| Formula | Space group | System | Method | Result | experimental value |
|---|---|---|---|---|---|
| Sn2GeSiO8 | P-4m2 | - | rigid-ion Morse (force field) | Hill shear modulus 21.71 GPa; modulus of elasticity (Hill average) 60.54 GPa; c11 133.3 GPa; c12 64.03 GPa; c13 87.72 GPa; c33 110.5 GPa | - |
| indium aluminum arsenide (InAl2As3) | P3m1 | - | PET-OMat-S (machine-learned potential) | Hill shear modulus 33.43 GPa; modulus of elasticity (Hill average) 84.45 GPa; c11 108.8 GPa; c12 36.91 GPa; c13 30.56 GPa; c33 121.2 GPa | - |
| silver arsenide (Ag5As) | R32 | - | SevenNet-l3i5 (machine-learned potential) | Hill shear modulus 13.09 GPa; modulus of elasticity (Hill average) 37.45 GPa; c11 109.8 GPa; c12 87.43 GPa; c13 73.68 GPa; c33 121.7 GPa | - |
| sodium lithium oxide (NaLi7O4) | Cm | - | SevenNet-l3i5+D3(BJ) (machine-learned potential) | Hill shear modulus 47.31 GPa; modulus of elasticity (Hill average) 116.0 GPa | - |
| cubic PbZrO3 | Pm-3m | - | rVV10 | Hill shear modulus 78.82 GPa; modulus of elasticity (Hill average) 202.8 GPa; c11 300.0 GPa; c12 87.33 GPa; c44 64.41 GPa | C11 180 GPa (cubic perovskite, single crystal, paraelectric phase, just above Tc, slightly clamped, Brillouin light scattering), C44 62.6 GPa (cubic perovskite, single crystal, paraelectric phase, close to the antiferroelectric transition temperature, Brillouin light scattering) |
| titanium molybdenum nitride (TiMoN2) | P4/mmm | - | PET-OMAD-S (machine-learned potential) | Hill shear modulus 118.5 GPa; modulus of elasticity (Hill average) 314.1 GPa; c11 445.2 GPa; c12 304.6 GPa; c13 148.0 GPa; c33 612.4 GPa | - |
| gray tin (Sn) | - | - | SevenNet-0 (machine-learned potential) | Hill shear modulus 11.89 GPa; modulus of elasticity (Hill average) 32.19 GPa; c11 49.89 GPa; c12 30.07 GPa; c44 13.43 GPa; Poisson's ratio from the Hill-averaged bulk and shear moduli 0.354 | C11 69 GPa (cubic, single crystal), C12 29.3 GPa (gray tin, 300 K), C44 36.2 GPa (gray tin); Sn (I41/amd): Poisson's ratio 0.33 (293 K, annealed); Sn (β (tetragonal), I41/amd): shear modulus 20.6 GPa; Sn (β, I41/amd): Young's modulus 49.9 GPa (293 K) |
| CdZn5Te6 | P3m1 | - | r2SCAN meta-GGA | Hill shear modulus 22.05 GPa; modulus of elasticity (Hill average) 57.26 GPa; c11 77.91 GPa; c12 34.63 GPa; c13 26.09 GPa | - |
| gallium arsenide (GaAs) | - | - | DFT (PBEsol) | Hill shear modulus 43.18 GPa; modulus of elasticity (Hill average) 107.3 GPa; c11 109.4 GPa; c12 49.26 GPa; c44 55.00 GPa | shear modulus 46.6 GPa, Young's modulus 124 GPa, C11 118 GPa (zincblende), C12 53.2 GPa (zincblende, single crystal, pure), C44 59.4 GPa (zincblende, single crystal, pure) |
| MnCoPt2 intermetallic | Pmmm | - | PET-OMat-S (machine-learned potential) | Hill shear modulus 81.92 GPa; modulus of elasticity (Hill average) 208.6 GPa | - |
| ZrTi2NbSi8 | Pm | - | PET-OMAD-S (machine-learned potential) | Hill shear modulus 93.47 GPa; modulus of elasticity (Hill average) 228.2 GPa; Poisson's ratio from the Hill-averaged bulk and shear moduli 0.221; polycrystalline longitudinal sound velocity 7.406 km/s; aggregate shear-wave velocity V_S 4.434 km/s; Debye temperature from elastic constants 596.5 K | - |
| modified-fluorite RuO2 | - | - | SevenNet-0 (machine-learned potential) | Hill shear modulus 82.45 GPa; modulus of elasticity (Hill average) 224.7 GPa; c11 372.0 GPa; c12 222.1 GPa; c44 87.85 GPa; Poisson's ratio from the Hill-averaged bulk and shear moduli 0.362 | C44 144 GPa (Brillouin scattering) |
| lead zirconium tin selenide (Pb2ZrSnSe6) | Cm | - | MACE-MPA-0 (machine-learned potential) | Hill shear modulus 6.22 GPa; modulus of elasticity (Hill average) 16.29 GPa; Poisson's ratio from the Hill-averaged bulk and shear moduli 0.309; polycrystalline longitudinal sound velocity 2.072 km/s; aggregate shear-wave velocity V_S 1.090 km/s; Debye temperature from elastic constants 111.1 K | - |
| scandium aluminum oxide (ScAl3O6) | R-3 | - | r2SCAN meta-GGA | Hill shear modulus 123.5 GPa; modulus of elasticity (Hill average) 306.5 GPa; c11 447.5 GPa; c12 134.4 GPa; c13 75.44 GPa | - |
| MnZnPd2 intermetallic | Pmmm | - | PET-OMat-S (machine-learned potential) | Hill shear modulus 44.98 GPa; modulus of elasticity (Hill average) 121.3 GPa; Poisson's ratio from the Hill-averaged bulk and shear moduli 0.348; polycrystalline longitudinal sound velocity 4.541 km/s; aggregate shear-wave velocity V_S 2.192 km/s; Debye temperature from elastic constants 298.9 K | - |
| Ba3SeTe2 | P-6m2 | with the lattice vectors of Pb3SeTe2 | MACE-MPA-0 (machine-learned potential) | Hill shear modulus 24.48 GPa; modulus of elasticity (Hill average) 65.87 GPa; c11 85.21 GPa; c12 60.29 GPa; c13 60.35 GPa; c33 111.7 GPa | - |